ordered GeS₀.₂₅Se₀.₇₅, Sb_{Ge} defect (site 1 of 3) in a sheet, 1/16 substitution | sX-LDA (remark: doubtful: the k-mesh, or the interpolation on it, may be too coarse) | theoretical largest energy gap near the Fermi level 0.624 eV | net μ_spin per cell 1 μ_B | maximum spin magnetic moment on a single atom 0.398 μ_B
Zr2Sn3S3Se7 (P1), neutral Sn vacancy (site 1 of 3), 30-atom cell | HSE06+D3(BJ) | theoretical largest energy gap near the Fermi level 0.748 eV | theoretical energy of the lowest unoccupied state relative to the highest occupied state 0.000 eV
NbO₄V (Pmma), Ta_{Nb} defect, 1/4 substitution | PBE0 (remark: doubtful) | theoretical largest energy gap near the Fermi level 2.391 eV
AsCa₂H (Cmcm), v_{Ca} (q = 0) defect (8-fold site), 32 atoms/cell | optB88-vdW | theoretical largest energy gap near the Fermi level 1.325 eV | theoretical energy of the lowest unoccupied state relative to the highest occupied state 0.000 eV
bismuth dioxide (P1̄), Sc_{Bi} defect (6-fold site), 1/12 substitution | HSE06 (remark: doubtful: this method may have relaxed the cell to another structure than the given one) | theoretical largest energy gap near the Fermi level 1.402 eV | theoretical energy of the lowest unoccupied state relative to the highest occupied state 0.193 eV [experimental value: undoped BiO2 (C2/c): optical gap 2.0 eV (at an unstated temperature)]
Tl2SnO3 (Pnma), neutral Li interstitial, 48-atom cell | HSE06 | theoretical largest energy gap near the Fermi level 1.631 eV | theoretical energy of the lowest unoccupied state relative to the highest occupied state 0.000 eV
Sr2AlO3H (I4mm), Ga substituting for Al, 1 in 9 | r²SCAN+SOC | theoretical largest energy gap near the Fermi level 4.317 eV | theoretical energy of the lowest unoccupied state relative to the highest occupied state 4.317 eV
In₂Rb₄S₅ (P1̄) | r²SCAN0 | theoretical largest energy gap near the Fermi level 4.138 eV | theoretical energy of the lowest unoccupied state relative to the highest occupied state 4.138 eV